KScHf₂O₆ (space group Amm2, No. 38), at p = 2.5 GPa by r²SCAN => average volume per atom 13 Å3/atom
Cu6SbAsSe8 (space group Amm2), +1.5% biaxial strain in the (001) plane by r²SCAN => average volume per atom 22 Å3/atom
Ga₄Al₃Sb₇ (space group R3m, No. 160) by GGA-PBEsol => average volume per atom 29 Å3/atom
ordered Ge₀.₆₂₅Si₀.₃₇₅ (space group Cm, No. 8) by Tersoff (force field) => average volume per atom 22 Å3/atom
Mn6ZnGaN2 (space group Fm-3m) by PET-OMat-S (machine-learned potential) => average volume per atom 11 Å3/atom
Pt₂Ni₂GeSi₃ (space group Pm, No. 6) by PW91 => average volume per atom 14 Å3/atom
Eu12Co6Pb (space group Im-3) by PBE+U => average volume per atom 31 Å3/atom
hexagonal YAlO₃ (space group P6₃/mmc, No. 194) by r²SCAN => average volume per atom 12 Å3/atom; vs experiment: volume = 12.34 Å³/atom (diffraction)
NaYIr₅Ag₅ (space group Cmm2, No. 35), at p = 12 GPa by MACE-MPA-0 (machine-learned potential) => average volume per atom 18 Å3/atom
MgSnO₂ (space group Imma, No. 74), Imma ordering by GGA-PBE => average volume per atom 18 Å3/atom
WSTe (space group P6̄m2, No. 187) by PBE+D3(BJ) => average volume per atom 21 Å3/atom
Nb3Mo3Al2 (space group R32), +2% biaxial strain in the (0001) plane by revPBE => average volume per atom 17 Å3/atom